At the GGA-PBEsol level, AlNaSi (space group P4/nmm, tetragonal) (+1% isotropic strain within the (001) plane) (remark: doubtful) shows a resistivity from phonons at 300 K (in the basal plane) of 62.25 μΩ cm, a resistivity from phonons at 300 K (along c) of 1889 μΩ cm, an electron-phonon coupling constant λ of 0.361 and an electrons' mean free path at 300 K of 6.811 nm. When unstrained AlNaSi (anti-PbFCl type, tetragonal, P4/nmm) is measured, the resistivity is 900 μΩ cm (single crystal, in the basal plane, 300 K, four-terminal resistivity). When unstrained AlNaSi (tetragonal anti-PbFCl type, P4/nmm) is measured, the resistivity is 19700 μΩ cm (along c, 300 K, electrical transport).
At the PET-MAD-S 1.6 (machine-learned potential) level, cubic ZnIn2S4 (space group Fd-3m) shows a volume of 21.5 Å³ per atom. As measured, ZnIn2S4 (Fd-3m) has a volume of 21.21 Å³/atom (diffraction).
According to GGA-PBEsol, Lu2InN3 (space group P-3m1) has a density of 10.84 g/cm³, a mean distance to the nearest neighbour of 2.338 Å, a lattice constant a of 3.345 Å, a lattice constant c of 8.012 Å and a mean distance from the Lu site to its 6 nearest neighbours of 2.347 Å.
At the GGA-PBEsol level, ordered In0.5Al0.5P (space group P-4m2, tetragonal) (remark: without LO-TO splitting) shows a highest zone-center phonon frequency of 413 cm⁻¹.